Computed values

beta-GaAlO₃ (1 0 0) surface, slab thickness = 10.4 Å / revPBE / theoretical bandgap energy 2.55 eV [measured: GaAlO3 (alloy, R-3c): band gap 6.45 eV (film, XPS energy-loss onset)]
α-quartz SiO₂ (0001) surface (#154), slab thickness = 9.1 Å / HSE06 / theoretical bandgap energy 5.49 eV [measured: bulk SiO2 (quartz, P3121): band gap 9.0 eV (approximate)]
rutile GeO2 (P42/mnm), (101) surface, 4.8 Å film / HSE06@PBE / theoretical bandgap energy 5.36 eV [measured: bulk GeO2 (rutile, P42/mnm): band gap 4.68 eV (10 K, optical absorption)]
Bi₂SSe₂ (#166), 2D sheet, 1L / HSE06 / theoretical bandgap energy 1.55 eV
Pt₃Ba₂O₈ (#166) / HSE06 / theoretical bandgap energy 1.87 eV
KO₃Cl, (010)-oriented film, film thickness ~8 Å / HSE06@PBE / theoretical bandgap energy 6.78 eV
PdPtTe₄ (0 1 0) surface (#14), slab thickness = 9.9 Å / LAK / theoretical bandgap energy 0.00 eV
Tl₄C₂TeSe (#160) / AM05 / theoretical bandgap energy 0.00 eV
Si₂Ge₂H, 2D sheet, Br substitution at the outermost H sites / HSE06@PBE / theoretical bandgap energy 0.88 eV
Ba2CuO3 (Immm), (001) surface, 12.9 Å film / PBE / theoretical bandgap energy 0.00 eV
Zn₂Hg₂Cd₃MgTe₈ (#5) / HSE06@PBE / theoretical bandgap energy 1.21 eV
ordered Sn₀.₂₅Ge₀.₇₅ (101̄0) surface (#164), H-passivated thin film, t = 7.2 Å / r²SCAN / theoretical bandgap energy 0.84 eV
Bi₃SbTe₆ (#6), 2D sheet, 2-layer slab / PBE+D3(BJ) / theoretical bandgap energy 0.51 eV
ordered PbS₀.₅Se₀.₅ (#166) / HSE06 / theoretical bandgap energy 0.93 eV [measured: PbS0.5Se0.5 (alloy, Fm-3m): band gap 0.33 eV (300 K)]
cubic BP (1 1 0) surface, slab thickness = 6.4 Å / HSE06 / theoretical bandgap energy 1.43 eV [measured: bulk BP (adamantine, F-43m): band gap 2.0 eV (300 K)]
PtHfS₂Se₂ (#6), 2D sheet, 2-layer slab / PBEsol / theoretical bandgap energy 0.19 eV
SnMg₂SiN₄ (1 0 0) surface (#82), slab thickness = 4.7 Å / PBE / theoretical bandgap energy 0.90 eV
NbP₂ (1 0 0) surface (#12), slab thickness = 7.7 Å / LDA / theoretical bandgap energy 0.00 eV
Zr₂HfN₃ (101̄0) surface (#164), slab thickness = 11.2 Å / WC / theoretical bandgap energy 0.00 eV
AuRb (1 1 0) surface (#221), slab thickness = 11.9 Å / HSE06@PBE / theoretical bandgap energy 1.19 eV
zinc-blende AlAs (F-43m), (110) surface, 10.1 Å film / PBE / theoretical bandgap energy 0.81 eV [measured: bulk AlAs (cubic, F-43m): band gap 2.16 eV (indirect)]
SrAgCuSi (R3m), (11-20) surface, 6.3 Å film / PBEsol / theoretical bandgap energy 0.00 eV
YLaTe₆ (#38), 2D sheet, 1L / PBE+D3(BJ) / theoretical bandgap energy 0.00 eV
OsSb₂, (100)-oriented film, film thickness ~9 Å / HSEsol / theoretical bandgap energy 0.00 eV
chalcopyrite MgSiAs₂ / HSE06@PBE / theoretical bandgap energy 1.80 eV [measured: band gap 1.83 eV]
NaLaTi2O6 (Cmmm) / HSEsol / theoretical bandgap energy 3.03 eV
NbVAs₂Br₂, 2D sheet / optB86b-vdW / theoretical bandgap energy 0.00 eV
Al₆C₃SeS₂, (101̄0)-oriented film, ~10 Å slab cut parallel to {11-20} of the hexagonal parent structure, with In occupying the outermost Al sites / HSE06@PBE / theoretical bandgap energy 1.72 eV
Si₃N₄, (0001)-oriented film, film thickness ~7 Å / HSE06@PBE / theoretical bandgap energy 3.35 eV
trigonal Y₂O₂S (112̄0) surface, slab thickness = 5.7 Å / HSE06@PBE / theoretical bandgap energy 3.23 eV [measured: bulk Y2O2S (P-3m1): band gap 4.7 eV]
NaLi3Ta4O12 (R32) / HSE06@PBE / theoretical bandgap energy 5.06 eV
Al₂Ga₂N₃P (112̄0) surface (#156), slab thickness = 5.0 Å / PBE / theoretical bandgap energy 1.18 eV